Calculated properties

When AlCu$_4$Sc (F$\bar{4}$3m) is calculated with PBEsol (remark: doubtful), the intrinsic resistivity at 300 K is 34.0 μΩ cm. We ran r2SCAN on RuIr3 (I4/mmm) and found that its intrinsic resistivity at 300 K is 5.8 μΩ cm. We ran r2SCAN on Mo3AsP2 (P-6m2) and found that its intrinsic resistivity at 300 K is 12.9 μΩ cm. We ran r2SCAN on ZrAg5 (P4/mmm) and found that its intrinsic resistivity at 300 K is 19.5 μΩ cm. When AlCaSi (I4$_1$md) is calculated with r2SCAN, the intrinsic resistivity at 300 K is 73.2 μΩ cm. When OY$_3$ (P6$_3$22) is calculated with r2SCAN, the intrinsic resistivity at 300 K is 98.2 μΩ cm. When AlPd$_2$Y (R$\bar{3}$m) is calculated with r2SCAN, the intrinsic resistivity at 300 K is 12.5 μΩ cm. When Hf$_3$N$_4$Ti (Cmmm) is calculated with r2SCAN, the intrinsic resistivity at 300 K is 22.1 μΩ cm. We ran r2SCAN on AlO$_4$Pt (Cmmm) and found that its intrinsic resistivity at 300 K is 11.8 μΩ cm. We ran PBEsol on IrSrZn$_2$ (R3m) and found that its intrinsic resistivity at 300 K is 31.0 μΩ cm. When NbNiGe (I4/mmm) is calculated with PBEsol, the intrinsic resistivity at 300 K is 36.6 μΩ cm. We ran PBEsol on IrO$_2$ (P4$_2$/mnm) (+2% axial strain in the [110] direction) and found that its intrinsic resistivity at 300 K is 8.7 μΩ cm. As measured, unstrained IrO2 (rutile, P42/mnm) has a resistivity of 35 μΩ cm (bulk). When AgAuLaPd (R3m) is calculated with PBEsol, the intrinsic resistivity at 300 K is 25.7 μΩ cm. When CuPt$_5$ (P$\bar{6}$2m) is calculated with PBEsol, the intrinsic resistivity at 300 K is 30.8 μΩ cm. When HfN$_3$NbV (Cm) is calculated with PBEsol, the intrinsic resistivity at 300 K is 38.8 μΩ cm. We ran r2SCAN on CaHfSb (P4/nmm) and found that its intrinsic resistivity at 300 K is 25.5 μΩ cm. When GeSc$_3$Te$_2$ (P$\bar{3}$m1) is calculated with r2SCAN, the intrinsic resistivity at 300 K is 31.9 μΩ cm. When HfOSc (P4/nmm) is calculated with PBEsol, the intrinsic resistivity at 300 K is 46.3 μΩ cm. We ran r2SCAN on Ag$_2$SrZn$_3$ (P6/mmm) and found that its intrinsic resistivity at 300 K is 14.4 μΩ cm. We ran PBEsol on CuIn$_3$Ni (P3m1) (in the PdNiIn$_3$ lattice) and found that its intrinsic resistivity at 300 K is 8.5 μΩ cm. When Ge$_2$Si$_2$VW (C2/m) is calculated with r2SCAN, the intrinsic resistivity at 300 K is 17.1 μΩ cm. We ran r2SCAN on TiW2Al2 (P4/mbm) and found that its intrinsic resistivity at 300 K is 52.2 μΩ cm. When C$_2$GeNb$_4$Sb (P$\bar{6}$m2) is calculated with r2SCAN, the intrinsic resistivity at 300 K is 36.7 μΩ cm. We ran PBEsol on AuPd (P3m1) and found that its intrinsic resistivity at 300 K is 8.6 μΩ cm. In the lab, AuPd (alloy, Fm-3m) shows a resistivity of 23.53 μΩ cm (293 K, recommended value from a critical evaluation of measurements).